Computed values

Formula	Symmetry	System	Functional	Remark	Result	experiment
Cl2InN2V	No. 8	-	r2SCAN	doubtful: it includes the strain energy of another functional's geometry	energy of formation -0.8 eV per atom	-
1T-HfSe2	No. 164	strained +0.75% in shear between [11-20] and [0001]	optB88-vdW	-	energy relative to the unstrained cell 0.045 meV/atom; shear stress 0.069 GPa	-
Ni4Ta3	No. 148	-	PBE	-	volume 14 Å³ per atom	-
GaInO3	No. 146	-	PBEsol	-	energy of formation -1.7 eV per atom	-
hexagonal ErSi2	-	-3% (0001) biaxial strain	LDA	doubtful	density of states within about 0.2 eV of the Fermi level 2.644 states/eV per atom; mean Fermi velocity 0.973 10⁵ m/s	-
Ca3HfO9Zr2	No. 164	-	PBE	-	theoretical band gap 3.4 eV	-
AlInMgO4	No. 160	[0001] axis strained by +2.4%, remaining dimensions unchanged	PBEsol	-	mean electron mass 0.29 electron masses	-
Al4NPSb2	R3m	-	MACE-MPA-0 (machine-learned potential)	-	energy of formation -0.2 eV per atom	-
Mn2CoNi	P2/m	-	r2SCAN	-	theoretical band gap 0.0 eV	-
L12 NbRu3	-	-	PBE	-	density of states within about 0.2 eV of the Fermi level 1.087 states/eV per atom; mean Fermi velocity 4.997 10⁵ m/s; shear modulus (Hill average) 130.5 GPa; Young's modulus (Hill average) 338.2 GPa; elastic constant C11 388.9 GPa; elastic constant C12 218.9 GPa	-
MoO6W	No. 25	under uniaxial strain of -0.75% in the [001] direction	HSE06@PBE	-	theoretical smallest direct gap 2.203 eV	-
fluorite O2Ti	-	-	LDA+U	-	energy relative to the C2/m structure 114.4 meV/atom	-
CSTl2V	No. 187	FM	SCAN	doubtful	volume 20 Å³ per atom	-
ITl	-	two-dimensional crystal	MACE-MPA-0 (machine-learned potential)	-	energy of formation -0.8 eV per atom	-
orthorhombic AlO3Y	-	under uniaxial strain of -2% in the [001] direction	PET-OMat-S (machine-learned potential)	-	volume 10 Å³ per atom	unstrained AlO3Y (P63/mmc): volume 12.34 Å³/atom (diffraction)
MgSe6Zn5	No. 25	-	PBEsol	-	hole mass (harmonic mean over directions) 0.257 m_e; shear modulus (Hill average) 25.70 GPa; Young's modulus (Hill average) 67.78 GPa; Poisson's ratio (Hill average) 0.319; longitudinal speed of sound in a polycrystal 4.410 km/s	-